With PBE, we obtain for hexagonal GaInO3 (#194) (at the lattice parameters of ScInO3) a calculated direct band gap of 0.778 eV. When unstrained GaInO3 (β-Ga2O3 type, C2/m) is measured, the band gap is 3.3 eV (approximate).

Calculations on orthorhombic V2GeO (#65) (under 12 GPa pressure) with PBEsol yield a maximum distance from Ge to its first-shell neighbors of 2.567 Å and a volumetric strain of -7.050 %.

Calculations on orthorhombic Ta2O5 (#65) (uniaxial [100] strain of +0.8%) with PBEsol yield a reciprocal of the direction-averaged inverse hole effective mass of 2.162 m0.

With AM05, we obtain for beta-Co a DOS at the Fermi level of 1.189 states/eV per atom, an average vF of 3.701 10⁵ m/s, a spin polarisation in the vicinity of the Fermi level of -74.36 %, an elastic stiffness constant C11 of 320.2 GPa, an elastic stiffness constant C12 of 190.6 GPa and a maximum local spin moment of 1.587 μB. Experiment gives it a C11 of 225 GPa (298 K) and a C12 of 160 GPa (298 K). Experiment gives Co (cubic close-packed (fcc), nanocrystalline, Fm-3m) an ordered moment of 1.8 μB (film, 21.6 nm, for Co, 300 K, SQUID magnetometry).